Simulation summary

When Hg2ZnSTe2 in Cm is calculated with HSE06, the computed largest eigenvalue gap in the neighborhood of the Fermi level is 0.279 eV and the computed gap between the highest occupied and lowest unoccupied levels is 0.279 eV.

When Zr replacing vanadium in B-vanadium pentoxide (1/8 substitution) is calculated with PBEsol, the computed largest eigenvalue gap in the neighborhood of the Fermi level is 1.615 eV and the computed gap between the highest occupied and lowest unoccupied levels is 0.000 eV. Experiment gives undoped V2O5 (Pmmn) a band gap of 2.3 eV.

When Hf replacing Zr (8-fold site) in Zr3GeO8 in I-42m, no. 121 (1/6 substitution) is calculated with HSE06, the computed largest eigenvalue gap in the neighborhood of the Fermi level is 5.752 eV and the computed gap between the highest occupied and lowest unoccupied levels is 5.752 eV.

We ran r2SCANh on O replacing F in HgGeF6 in R-3, no. 148 (1/24 substitution) and found that its computed largest eigenvalue gap in the neighborhood of the Fermi level is 3.052 eV, its computed gap between the highest occupied and lowest unoccupied levels is 3.052 eV, its M_tot per cell is 1 Bohr magnetons and its maximum local spin moment is 0.859 Bohr magnetons.

When ZnSiO3 in R32 is calculated with r2SCAN+rVV10, the computed largest eigenvalue gap in the neighborhood of the Fermi level is 3.964 eV and the computed gap between the highest occupied and lowest unoccupied levels is 3.964 eV.

We ran WC on Sb replacing Se (5-fold site) in RbKFe2Se4 in C2, no. 5 (1/16 substitution) and found that its computed largest eigenvalue gap in the neighborhood of the Fermi level is 0.206 eV and its computed gap between the highest occupied and lowest unoccupied levels is 0.000 eV.

We ran DD-r2SCANH on GaTaO4 (gallium tantalate) in Cmmm, no. 65 and found that its computed largest eigenvalue gap in the neighborhood of the Fermi level is 4.478 eV and its computed gap between the highest occupied and lowest unoccupied levels is 4.478 eV. Experimentally, GaTaO4 (P2/c) has a band gap of 4.61 eV (powder, diffuse reflectance).

We ran revM11 on Pb replacing Zr in ZrGeO4 (zirconium germanate) in C2/c, no. 15 (1/4 substitution) and found that its computed largest eigenvalue gap in the neighborhood of the Fermi level is 8.714 eV and its computed gap between the highest occupied and lowest unoccupied levels is 8.714 eV.

When Po replacing Te in Cu2ZrSSeTe in P-1, no. 2 (1/4 substitution) is calculated with M11, the computed largest eigenvalue gap in the neighborhood of the Fermi level is 5.369 eV and the computed gap between the highest occupied and lowest unoccupied levels is 5.369 eV.

When a neutral Se interstitial in BaSrSe2O6 in R-3 (30-atom cell) is calculated with HSE06, the computed largest eigenvalue gap in the neighborhood of the Fermi level is 4.384 eV and the computed gap between the highest occupied and lowest unoccupied levels is 4.384 eV.

When a neutral Cu vacancy in CaLaCuSSe2 in Cmcm (36-atom cell) is calculated with HSE06 (remark: doubtful: the run may have ended in a false, metastable or unconverged electronic or spin state), the computed largest eigenvalue gap in the neighborhood of the Fermi level is 1.846 eV and the computed gap between the highest occupied and lowest unoccupied levels is 0.000 eV.

When Sn replacing Sc (site 2 of 4) in Sr3Sc4O9 in R3, no. 146 (1/8 substitution) is calculated with LDA, the computed largest eigenvalue gap in the neighborhood of the Fermi level is 2.049 eV and the computed gap between the highest occupied and lowest unoccupied levels is 0.000 eV.

We ran DD-r2SCANH on a neutral Hg-on-Zn antisite in Hg2Zn2OF6 in Fd-3m, no. 227 (44-atom supercell) and found that its computed largest eigenvalue gap in the neighborhood of the Fermi level is 3.732 eV and its computed gap between the highest occupied and lowest unoccupied levels is 3.732 eV.

When Hg replacing Al in KAg2AlF6 in R-3, no. 148 (1/4 substitution) is calculated with HSE06, the computed largest eigenvalue gap in the neighborhood of the Fermi level is 3.430 eV, the computed gap between the highest occupied and lowest unoccupied levels is 0.000 eV, the M_tot per cell is 1 Bohr magnetons and the maximum local spin moment is 0.146 Bohr magnetons.

We ran PBEsol on a neutral Cs interstitial in Cs4AuBr3 in Cmmm (32-atom cell) and found that its computed largest eigenvalue gap in the neighborhood of the Fermi level is 3.134 eV and its computed gap between the highest occupied and lowest unoccupied levels is 0.000 eV.

We ran GW (G0W0@r2SCAN) on Ba3V2O8 (barium orthovanadate) in R-3m, no. 166 and found that its computed largest eigenvalue gap in the neighborhood of the Fermi level is 6.381 eV and its computed gap between the highest occupied and lowest unoccupied levels is 6.381 eV. When it is measured, the optical gap is 4.0 eV (rhombohedral, fundamental absorption boundary, optical absorption).

We ran HSE06 on neutral F at an interstitial site in Cd4SSeTe2 in Amm2, no. 38 (32-atom supercell) and found that its computed largest eigenvalue gap in the neighborhood of the Fermi level is 1.416 eV and its computed gap between the highest occupied and lowest unoccupied levels is 0.000 eV.

When P replacing As (site 2 of 4) in InGa2Al3As6 in R3, no. 146 (1/24 substitution) is calculated with PBEsol, the computed largest eigenvalue gap in the neighborhood of the Fermi level is 0.793 eV and the computed gap between the highest occupied and lowest unoccupied levels is 0.793 eV.

When KCuS in Pnma, no. 62 is calculated with HSE12s, the computed largest eigenvalue gap in the neighborhood of the Fermi level is 3.260 eV and the computed gap between the highest occupied and lowest unoccupied levels is 3.260 eV.

When a neutral Sb-on-P antisite in GaB4P4Sb in I-4, no. 82 (30-atom supercell) is calculated with N12, the computed largest eigenvalue gap in the neighborhood of the Fermi level is 0.976 eV and the computed gap between the highest occupied and lowest unoccupied levels is 0.976 eV.

We ran DD-PBE0 on Ru substituting for Cu in CuBS2 in I-42d (1 in 10) and found that its computed largest eigenvalue gap in the neighborhood of the Fermi level is 1.248 eV, its computed gap between the highest occupied and lowest unoccupied levels is 1.248 eV, its M_tot per cell is 1 Bohr magnetons and its maximum local spin moment is 0.666 Bohr magnetons. In the lab, CuBS2 (I-42d) shows an optical gap of 3.61 eV (at an unstated temperature, by diffuse reflectance, on a powder).

When LiZnBO3 in P-1, no. 2 is calculated with r2SCAN+D3(BJ)-ATM, the computed largest eigenvalue gap in the neighborhood of the Fermi level is 4.258 eV and the computed gap between the highest occupied and lowest unoccupied levels is 4.258 eV.

We ran rVV10 on Sb substituting for Ge in SnGeO3 in P21/c (1 in 8) and found that its computed largest eigenvalue gap in the neighborhood of the Fermi level is 0.861 eV and its computed gap between the highest occupied and lowest unoccupied levels is 0.000 eV.

When N replacing O (2-fold site) in BaVO3Cl in Pnma, no. 62 (1/24 substitution) is calculated with vdW-DF-C09 (remark: doubtful), the computed largest eigenvalue gap in the neighborhood of the Fermi level is 1.369 eV.

When Fe replacing Hg in montroydite (mercuric oxide) in Pnma, no. 62 (1/16 substitution) is calculated with HISS (remark: doubtful: the moment doesn't fit the electron count, so bands are partly filled on this k-mesh), the computed largest eigenvalue gap in the neighborhood of the Fermi level is 2.210 eV, the computed gap between the highest occupied and lowest unoccupied levels is 0.000 eV, the M_tot per cell is 4.25 Bohr magnetons and the maximum local spin moment is 3.984 Bohr magnetons. Experiment gives undoped HgO (Pnma) a band gap of 1.9 eV (powder).

When Pb replacing In (site 2 of 7) in In7GaSe6S2 in P3m1, no. 156 (1/21 substitution) is calculated with HSE06+D3(BJ) (remark: doubtful), the computed largest eigenvalue gap in the neighborhood of the Fermi level is 0.389 eV.

We ran PBEsol on Sc replacing Sr in tetragonal double perovskite strontium zinc tungstate (1/6 substitution) (remark: doubtful: the cell's symmetry or starting geometry may have kept it from a lower structure) and found that its computed largest eigenvalue gap in the neighborhood of the Fermi level is 2.743 eV.

We ran DD-r2SCANH on Cu2CdSiS4 in I-42m and found that its computed largest eigenvalue gap in the neighborhood of the Fermi level is 2.478 eV and its computed gap between the highest occupied and lowest unoccupied levels is 2.478 eV. In experiments on Cu2CdSiS4 (orthorhombic, Pmn21), the band gap is 2.45 eV.

We ran DD-RSH-CAM on neutral Cu at an interstitial site in NaSnGaF6 in P312, no. 149 (27-atom supercell) and found that its computed largest eigenvalue gap in the neighborhood of the Fermi level is 5.782 eV, its computed gap between the highest occupied and lowest unoccupied levels is 5.782 eV, its M_tot per cell is 1 Bohr magnetons and its maximum local spin moment is 0.834 Bohr magnetons.

We ran GW (G0W0@HSE06) on a neutral Pt-on-Zr antisite in ZrPtSSe3 in Pm (24-atom cell) and found that its computed largest eigenvalue gap in the neighborhood of the Fermi level is 1.197 eV and its computed gap between the highest occupied and lowest unoccupied levels is 1.197 eV.

When Sn3Ge5SeTe7 in P1, no. 1 is calculated with HSE06, the computed largest eigenvalue gap in the neighborhood of the Fermi level is 0.496 eV and the computed gap between the highest occupied and lowest unoccupied levels is 0.496 eV.

When Zn2SiO5 in Cm, no. 8 is calculated with DD-RSH-CAM, the computed largest eigenvalue gap in the neighborhood of the Fermi level is 7.000 eV and the computed gap between the highest occupied and lowest unoccupied levels is 7.000 eV.